DFT results

InGa$_{2}$As$_{3}$ (Cmc2$_{1}$), (110) surface, thickness t = 4.0 Å by PBE+D3(BJ) → calculated E$_{g}$ (direct) 2.025 eV
Zn$_{2}$SSe (R3m), (11$\bar{2}$0) surface, thickness t = 3.9 Å by PW91 → calculated E$_{g}$ (direct) 2.638 eV
Ga$_{3}$P$_{2}$As (P3m1), (11$\bar{2}$0) surface, thickness t = 7.8 Å by PBEsol → calculated E$_{g}$ (direct) 1.476 eV
wurtzite CdTe, (11$\bar{2}$0) surface, thickness t = 6.9 Å by HSE06@PBE → calculated E$_{g}$ (direct) 2.538 eV; vs observed: CdTe (P63mc): band gap = 1.47 eV (film, UV-Vis absorption)
Zn$_{5}$S$_{2}$Se$_{2}$Te (I$\bar{4}$m2) by PBE+D3(BJ) → calculated E$_{g}$ (direct) 0.978 eV
InGaSb$_{2}$ (P3m1), (11$\bar{2}$0) surface, thickness t = 4.4 Å by PBE+D3(BJ) → calculated E$_{g}$ (direct) 1.359 eV; vs observed: bulk Ga0.5In0.5Sb (alloy, F-43m): band gap = 0.43 eV
YNbO$_{4}$ (P2$_{1}$) by HSE03 → calculated E$_{g}$ (direct) 4.129 eV; vs observed: YNbO4 (C2/c): band gap = 4.1 eV
Li$_{2}$ZrN$_{2}$ (P$\bar{3}$m1), (10$\bar{1}$1) surface, thickness t = 5.0 Å by HSE06@PBE → calculated E$_{g}$ (direct) 2.402 eV
TeCrO6 (Pm, #6) by PBE+D3(BJ) → calculated E$_{g}$ (direct) 1.233 eV
Cs2SeBr6 (Fm-3m), (111) surface, 18.5 Å film by LDA → calculated E$_{g}$ (direct) 1.789 eV
α-PbF$_{2}$ (Pnma) by HSE06@PBE → calculated E$_{g}$ (direct) 5.757 eV; vs observed: PbF2 (cubic, Fm-3m): band gap = 5.0 eV
orthorhombic CaCl$_{2}$ (Pnnm), (001) surface, thickness t = 6.2 Å by optB88-vdW → calculated E$_{g}$ (direct) 4.861 eV; vs observed: bulk CaCl2 (Pnnm): band gap = 10.5 eV (single crystal, XPS and quantum yield)